At the DFT-PBEsol level, trigonal Au3CsSe2 (P-3m1) (under biaxial strain of -1.5% in the (10-10) plane) shows a total (electronic + ionic) dielectric constant of 9.5.
At the DFT-PBE level, rhombohedral KO3I shows a total (electronic + ionic) dielectric constant of 9.4. Measurements on KO3I (P1) find a static permittivity of 10 (293 K, at 100 kHz).
According to DFT-PBEsol, ferroelectric orthorhombic ZrO2 has a total (electronic + ionic) dielectric constant of 25.9. When ZrO2 (phase not stated) is measured, the static permittivity is 25.
At the DFT-PBEsol level, SrPbTi2O6 (Pmm2) (+3% shear strain between [001] and [100]) shows a total (electronic + ionic) dielectric constant of 117.1. In experiments on unstrained SrPbTi2O6 (alloy, P4mm), the static permittivity is 813 (298 K, dielectric measurement at 100 Hz).
According to DFT-PBEsol, rhombohedral ordered Sc0.5In0.5N (R-3m) has a total (electronic + ionic) dielectric constant of 42.9.
At the DFT (LDA) level, gamma-P3N5 (under biaxial strain of -2.4% in the (001) plane) shows a total (electronic + ionic) dielectric constant of 10.2. In the lab, P3N5 (amorphous) shows a static permittivity of 4.4 (film, 298 K, plasma-deposited, independent of frequency).
At the DFT-PBEsol level, tetragonal SnZrBa2O6 (P4/mmm) (under biaxial strain of +2.4% in the (001) plane) shows a total (electronic + ionic) dielectric constant of 50.1.
According to DFT-PBE, trigonal ordered ScIn0.5Ga0.5O3 (P-3m1) has a total (electronic + ionic) dielectric constant of 30.3.
At the DFT-PBE level, rock-salt CaS (Fm-3m) shows a total (electronic + ionic) dielectric constant of 12.1. Experiment gives it a static permittivity of 9.3.
At the DFT-PBEsol level, Li2HgSiTe4 (I-42m) (remark: doubtful) shows a total (electronic + ionic) dielectric constant of 13.0.
At the DFT-PBEsol level, GaAl3P2As2 (P3m1) shows a total (electronic + ionic) dielectric constant of 11.8.
At the DFT-PBEsol level, BeS2 (Cccm) (+3% biaxial strain in the (001) plane) (remark: doubtful) shows a total (electronic + ionic) dielectric constant of 8.4.
At the DFT-PBE level, cubic MgO (Pm-3n) shows a total (electronic + ionic) dielectric constant of 4.6. When MgO (phase not stated) is measured, the static permittivity is 9.6 (77 K, microwave, typical value).
According to DFT-PBE, wurtzite GaN (P6_3mc) (under biaxial strain of -1% in the (0001) plane) has a total (electronic + ionic) dielectric constant of 10.6. Measurements on unstrained GaN (P63mc) find a static permittivity of 9 (300 K).
According to DFT-PBE, rhombohedral TiPbO3 (R3m) (lattice parameters set to BaTiO3 values) has a total (electronic + ionic) dielectric constant of 137.9. When unstrained TiPbO3 (P4mm) is measured, the static permittivity is 200 (ceramic, approximate).
According to DFT-PBEsol, trigonal Ga2InLuO6 (P-3m1) has a total (electronic + ionic) dielectric constant of 15.7.
At the DFT-PBE level, chalcopyrite BeSiN2 (I-42d) (uniaxial strain ε = +1.2% along [001]) shows a total (electronic + ionic) dielectric constant of 8.7.
According to DFT-PBEsol, CdBe5Se6 (P3m1) has a total (electronic + ionic) dielectric constant of 8.5.
At the DFT-PBEsol level, hexagonal AlLaO3 (P6_3/mmc) (remark: doubtful) shows a total (electronic + ionic) dielectric constant of 56.5. Experimentally, AlLaO3 (perovskite, R-3c) has a static permittivity of 23.
At the DFT-PBEsol level, rhombohedral SnPbLa2O6 (R-3) shows a total (electronic + ionic) dielectric constant of 26.2.
According to DFT-PBEsol, ZrSi2N4 (R3m) (+1.2% biaxial strain in the (0001) plane) has a total (electronic + ionic) dielectric constant of 29.1.
At the DFT-PBE level, β-Si3N4 (P63 before optimization) shows a total (electronic + ionic) dielectric constant of 8.2. As measured, Si3N4 (P63/m) has a static permittivity of 7.9 (ceramic, hot-pressed, at 10 GHz).
At the r²SCAN+D3(BJ)-ATM level, trigonal K2Sb2Al2O7 (P-3m1) shows a total (electronic + ionic) dielectric constant of 7.0.
According to DFT-PBE, orthorhombic ordered Mg0.5Zn0.5O (Pmc2_1) has a total (electronic + ionic) dielectric constant of 7.7.
According to DFT-PBE, PbSb2O6-type SrSb2O6 (P-31m) has a total (electronic + ionic) dielectric constant of 9.5.
At the DFT-PBEsol level, wurtzite AlP (uniaxial strain ε = +2% along [1-100]) shows a total (electronic + ionic) dielectric constant of 10.7. As measured, unstrained AlP (F-43m) has a static permittivity of 9.8 (300 K).
At the DFT (r2SCAN) level, monoclinic ordered Hf0.25Zr0.25Ti0.5O2 (Cm) (under uniaxial strain of -3% in the [010] direction, other dimensions fixed) shows a total (electronic + ionic) dielectric constant of 17.0.
According to PBE+D3(BJ), trigonal GaScS3 (P3m1) (P = 1.5 GPa) has a total (electronic + ionic) dielectric constant of 12.5.
At the DFT-PBEsol level, trigonal HfLi2F6 (P-31m) shows a total (electronic + ionic) dielectric constant of 8.7.
At the DFT-PBEsol level, wurtzite CdS (remark: doubtful) shows a total (electronic + ionic) dielectric constant of 9.7. In experiments on it, the static permittivity is 9.5 (single crystal, surface-wave substrate).
At the DFT-PBE level, GaSc3O6 (R-3) shows a total (electronic + ionic) dielectric constant of 18.7.
According to DFT-PBEsol, SnSi4C5 (P3m1) has a total (electronic + ionic) dielectric constant of 11.1.